{"formula": "Cs2P3", "sg": "Fmmm", "xc": "r2SCAN+rVV10", "calculated direct band gap [eV]": 1.01}
{"formula": "Sr2CrO4", "sg": "P21/c", "xc": "DFT-HSE06", "calculated direct band gap [eV]": 3.69, "experiment": "Sr2CrO4 (I4/mmm): band gap = 0.3 eV (film, in-plane optical conductivity)"}
{"formula": "Ag2InBS4", "sg": "I-4", "xc": "DFT-HSE06", "calculated direct band gap [eV]": 2.39, "calculated energy gap including spin-orbit interaction [eV]": 2.14}
{"formula": "clinopyroxene CaMnSi2O6", "xc": "GW (G0W0@r2SCAN)", "calculated direct band gap [eV]": 5.59, "calculated energy gap including spin-orbit interaction [eV]": 5.39, "quasiparticle residue at the top of the valence band": 0.77, "quasi-particle pole strength at the conduction band bottom": 0.85}
{"formula": "CrTi5(PO4)6", "sg": "P1", "xc": "DFT-HSE06", "calculated direct band gap [eV]": 1.34}
{"formula": "LaCeBeN3", "sg": "P21/m", "xc": "DFT-HSE06", "calculated direct band gap [eV]": 1.56, "calculated energy gap including spin-orbit interaction [eV]": 1.44}
{"formula": "LiTlZrCl6", "sg": "P-31c", "xc": "DFT-HSE06", "calculated direct band gap [eV]": 3.96, "calculated energy gap including spin-orbit interaction [eV]": 3.71, "calculated smallest direct gap including spin–orbit coupling (SOC) [eV]": 3.88}
{"formula": "La3VO6", "sg": "Cmc21", "xc": "DFT-HSE06", "calculated direct band gap [eV]": 2.63}
{"formula": "Zn2MnTe3", "sg": "Cc", "xc": "DFT-HSE06", "calculated direct band gap [eV]": 2.69, "calculated energy gap including spin-orbit interaction [eV]": 2.50}
{"formula": "C11H10O3", "sg": "P21", "xc": "DFT-HSE06", "calculated direct band gap [eV]": 2.68, "calculated energy gap including spin-orbit interaction [eV]": 2.65}
{"formula": "K2Sb4O11", "sg": "C2/m", "xc": "DFT-HSE06", "calculated direct band gap [eV]": 3.93, "calculated energy gap including spin-orbit interaction [eV]": 3.89, "calculated smallest direct gap including spin–orbit coupling (SOC) [eV]": 3.93}
{"formula": "Sr8MgMn6O20", "sg": "P1", "xc": "r2SCAN+U", "calculated direct band gap [eV]": 0.74}
{"formula": "Ag2SnSiS4", "sg": "Pmn21", "xc": "DFT-r2SCAN", "calculated direct band gap [eV]": 2.07, "calculated energy gap including spin-orbit interaction [eV]": 1.96}
{"formula": "Na3PaF7", "sg": "Cm", "xc": "DFT-r2SCAN", "calculated direct band gap [eV]": 1.40, "calculated energy gap including spin-orbit interaction [eV]": 1.21}
{"formula": "Rb2TiI4F2", "sg": "C2/m", "xc": "DFT-HSE06", "calculated direct band gap [eV]": 1.87, "calculated energy gap including spin-orbit interaction [eV]": 1.73, "calculated smallest direct gap including spin–orbit coupling (SOC) [eV]": 1.83}
{"formula": "Sr5TeSe4", "sg": "I4/m", "xc": "DFT-HSE06", "calculated direct band gap [eV]": 3.23, "calculated energy gap including spin-orbit interaction [eV]": 2.70, "calculated smallest direct gap including spin–orbit coupling (SOC) [eV]": 3.07}
{"formula": "BaBi2O4", "sg": "R-3m", "xc": "r2SCAN+rVV10", "calculated direct band gap [eV]": 2.78, "calculated energy gap including spin-orbit interaction [eV]": 2.45}
{"formula": "KLiIrCl6", "sg": "P-31c", "xc": "DFT-HSE06", "calculated direct band gap [eV]": 1.28}
{"formula": "BiCrO3 (bismuth chromite)", "sg": "R3c", "xc": "DFT-HSE06", "calculated direct band gap [eV]": 3.77, "calculated energy gap including spin-orbit interaction [eV]": 3.08, "experiment": "BiCrO3 (monoclinic distorted perovskite, C2/c): band gap = 1.4 eV (powder, soft X-ray emission and absorption)"}
{"formula": "CaMn6SiO12", "sg": "I41/acd", "xc": "r2SCAN+U", "calculated direct band gap [eV]": 0.91}
{"formula": "Na2TlRhO4", "sg": "P2/m", "xc": "DFT-HSE06", "calculated direct band gap [eV]": 2.23, "calculated energy gap including spin-orbit interaction [eV]": 2.09, "calculated smallest direct gap including spin–orbit coupling (SOC) [eV]": 2.23}
{"formula": "C5H6N4O5", "sg": "P21/c", "xc": "r2SCAN+rVV10", "calculated direct band gap [eV]": 2.88}
{"formula": "γ-tantalum oxynitride", "xc": "DFT-HSE06", "calculated direct band gap [eV]": 3.66, "calculated energy gap including spin-orbit interaction [eV]": 3.40, "calculated smallest direct gap including spin–orbit coupling (SOC) [eV]": 3.66, "experiment": "smallest direct gap = 2.59 eV (powder, optical), band gap = 2.03 eV (powder, optical)"}
{"formula": "CuCrTaO6", "sg": "P42nm", "xc": "r2SCAN+U", "calculated direct band gap [eV]": 0.25, "calculated energy gap including spin-orbit interaction [eV]": 0.22}